DFT results

Sn3S5Se, P dopant on a S site (site 2 of 2) in a sheet, 1 of 20 replaced / MACE-MPA-0 (machine-learned potential) / ΔE_sub 1.62 eV
MgCdZnS3 (space group Imm2), (100) surface, 7.9 Å film / MS2 / ionization energy 6.23 eV
trigonal PdCo2NiGe2 (space group No. 156) / r2SCAN (remark: doubtful: it includes the strain energy of another functional's geometry) / E_f -0.13 eV/atom
tetragonal Ag2CuSnSe4 (space group No. 121), (100) facet, t_film = 11.4 Å / LDA (remark: doubtful: it includes the strain energy of another functional's geometry) / surface energy σ 0.67 J m-2
hexagonal Pt2AuCu (space group No. 194), (11-20) facet, t_film = 6.9 Å / EAM (force field) / surface energy σ 1.98 J m-2
delta-Pd2Al3 / r2SCAN-L / electronic DOS in a window of about ±0.4 eV centered on the Fermi energy 0.237 states/eV per atom
2H-chromium disulfide (space group No. 194), Al dopant on a Cr site, 1 of 8 replaced / r2SCAN+rVV10 (remark: doubtful: it relaxed to a cell whose proportions differ from the given one's by over 8%) / cell spin magnetic moment 13.44 Bohr magnetons / highest spin moment of any atom 2.308 Bohr magnetons
hexagonal Hf4C2SiGe (space group No. 187), (11-20) facet, t_film = 6.5 Å / PBEsol (remark: doubtful: the cell's symmetry or starting geometry may have kept it from a lower structure) / surface energy σ 2.42 J m-2
rhombohedral Sc2PbZrO6 (space group No. 146), neutral Zr-on-Sc antisite (site 1 of 2), calculated in a cell of 70 atoms / HSE06 / calculated widest gap in the density of states around E_F 2.981 eV / calculated HOMO-LUMO energy gap ΔE_HL 1.201 eV / cell spin magnetic moment 1 Bohr magnetons / highest spin moment of any atom 0.154 Bohr magnetons
orthorhombic barium metatitanate (space group No. 20), Hf dopant on a Ba site (site 1 of 2), 1 of 6 replaced / HSE06 (remark: doubtful: the cell isn't fully relaxed) / calculated widest gap in the density of states around E_F 2.712 eV / calculated HOMO-LUMO energy gap ΔE_HL 1.111 eV [lab value: undoped BaTiO3 (P4mm): band gap = 3.1 eV (powder, diffuse reflectance)]
Ta4SiSe8 (space group F-43m) / rVV10 / electronic DOS in a window of about ±0.4 eV centered on the Fermi energy 0.590 states/eV per atom
Cd2Zn2S3Se (space group R3m) / r2SCAN+D4 / directionally averaged hole effective mass (harmonic mean) 0.372 m_e